Computed values

compound; symmetry; case; observed; theory; remark; result
Au1 Co1 F3; R-3c, rhombohedral; -; -; PBE+U; -; formation energy from the elements -1.5 eV per atom
Al1 In1 O3; R3c, rhombohedral; +2.25% (0001) biaxial strain; -; GGA-PBEsol; without LO-TO splitting; highest optical phonon frequency at Γ 645 cm-1
cubic K2SiF6; Fm-3m; +1.5% uniaxial strain along [111]; unstrained K2SiF6 (cubic, Fm-3m): highest zone-centre phonon = 722 cm⁻¹ (powder, infrared and INS); r2SCAN meta-GGA; without LO-TO splitting; highest optical phonon frequency at Γ 734 cm-1
ScMnGe2O7; Cmme; -; -; PBE+U; -; V/N 11 Å³/atom
Ba1 K1 O6 Ti2; P4/mmm, tetragonal; +2.4% (001) biaxial strain; -; DFT-LDA; -; lattice strain Δd/d0 of the (001) planes -1.503 %
Cd4 Mg1 Te6 Zn1; Cm, monoclinic; -0.5% (001) biaxial strain; -; GGA-PBE; -; "mh* (harmonic average over directions) 0.199 m₀; strain energy Es 0.277 meV per atom; half-trace of the in-plane stress tensor (compression negative) -0.254 GPa"
MgH2O2; -; sheet; -; PBEsol+D3(BJ); without LO-TO splitting; highest optical phonon frequency at Γ 3755 cm-1
γ-Fe2SiO4; Fd-3m; -; Fe2SiO4 (fayalite, Pnma): ordered moment = 3.83 μB (for Fe, 35 K, M2 site, neutron diffraction); GGA-PBE; -; "mean density of states in a window of roughly ±0.4 eV centred on EF 0.428 states/eV per atom; degree of spin polarisation around EF -99.90 %; maximum spin magnetic moment on a single atom 3.583 μB"